Simulation summary

| formula | symmetry | case | functional | remark | result | lab value |
|---|---|---|---|---|---|---|
| Pt₂SSe₅Ti | P3m1, No. 156 | +1% (0001) biaxial strain | LDA | - | computed band gap 0.00 eV | - |
| C3Si2 | Imma | - | HSE06 | doubtful: it includes the strain energy of another functional's geometry | energy of formation 0.50 eV/atom | - |
| cubic Hf3N4 | I-43d | -3% biaxial strain in the (110) plane | PBEsol | - | volume 10.1 Å³/atom | unstrained Hf3N4 (I-43d): volume = 10.75 Å³/atom (diffraction) |
| potarite (PdHg) | P4/mmm | +1.5% shear strain between [100] and [001] | r²SCAN | - | mean distance to the nearest neighbour 2.856 Å; shortest distance from Hg to its first shell of neighbours 2.856 Å; longest distance from Hg to its first shell of neighbours 3.056 Å | - |
| VMn2Ge | P4/mmm | - | PBEsol | - | density of states within about 0.2 eV of the Fermi level 0.724 states/eV per atom; mean Fermi velocity 2.297 10⁵ m/s; spin polarisation near the Fermi level -74.13 %; largest spin moment on one atom 0.661 μB | - |
| BaCa2Zn2CdIn | R3m | - | r²SCAN | - | volume 29.9 Å³/atom | - |
| Ge2Nb2O7 | C2/m | - | HSE06 | - | computed smallest direct gap 3.289 eV | - |
| SnV₄W₄ | Imm2, No. 44 | under 2 GPa | MACE-MPA-0 (machine-learned potential) | - | volume 15.4 Å³/atom | - |
| Mg₂N₃P | Cmc2₁, No. 36 | -2.4% (100) biaxial strain | vdW-DF-C09 | - | computed band gap 3.96 eV | unstrained Mg2N3P (Cmc21): band gap = 5.0 eV (powder, diffuse reflectance) |
| Mg2SnZnO4 | P2/m | at 4 GPa | BLYP+D3 | doubtful | hole mass (harmonic mean over directions) 0.889 m_e | - |
| C₁₂H₁₂Sb₂S₂ | P-1, No. 2 | under 3 GPa | HSE12s | - | computed band gap 1.58 eV | - |
| CoNi₃O₈Sr | R-3m, No. 166 | - | HSE06 | - | net moment 0.08 μB/atom | - |
| CdHgS₃Zn | P3m1, No. 156 | - | MACE-MPA-0 (machine-learned potential) | without LO-TO splitting | top optical phonon 301 cm-1 | - |
| Cu₂Fe | P2₁/m, No. 11 | - | PBEsol | not the ground state | energy of formation 0.21 eV/atom | - |
| Hf2Co6B | Fm-3m | - | PBEsol | - | net moment 0.21 μB/atom | - |
| Y2PdMn3Ga4 | P-4m2 | - | HSE12s | - | computed band gap 0.00 eV | - |